Computed values

We ran DFT (PBEsol) on Ru4Pt3 [No. 139] and found that its volume is 14.0 Å³/atom.
When Hg4ZnSe4Te [No. 44] is calculated with Stillinger-Weber (force field), the volume is 28.1 Å³/atom.
When MgMnAu2 [No. 225] is calculated with SevenNet-l3i5 (machine-learned potential), the volume is 17.1 Å³/atom.
We ran DFT (PBEsol) on CdHfN2 [No. 141] and found that its volume is 12.5 Å³/atom.
When B2 TiAu (at p = 2.5 GPa) is calculated with r2SCAN+rVV10, the volume is 16.9 Å³/atom. Measurements on TiAu (Pm-3m) at ambient pressure find a volume of 17.23 Å³/atom (diffraction).
When CrRhNi6 [No. 123] is calculated with DFT (PBEsol), the volume is 10.9 Å³/atom.
We ran r2SCAN meta-GGA on Pt2CuAl [No. 10] (uniaxial strain ε = -2% along [001]) and found that its volume is 14.2 Å³/atom.
We ran DFT (PBEsol) on Ti5In3 [No. 65] and found that its volume is 18.0 Å³/atom.
When YScSb [No. 129] is calculated with WC, the volume is 24.9 Å³/atom.
We ran rSCAN on tetragonal LaVO4 [I41/amd] and found that its volume is 15.1 Å³/atom. Experimentally, LaVO4 (P21/c) has a volume of 13.91 Å³/atom (diffraction).
When BaSrPb [No. 129] is calculated with r2SCAN meta-GGA, the volume is 43.7 Å³/atom.
When PtRhNiAl3 [No. 99] (uniaxial strain ε = -1.2% along [110]) is calculated with HISS+SOC, the volume is 12.9 Å³/atom.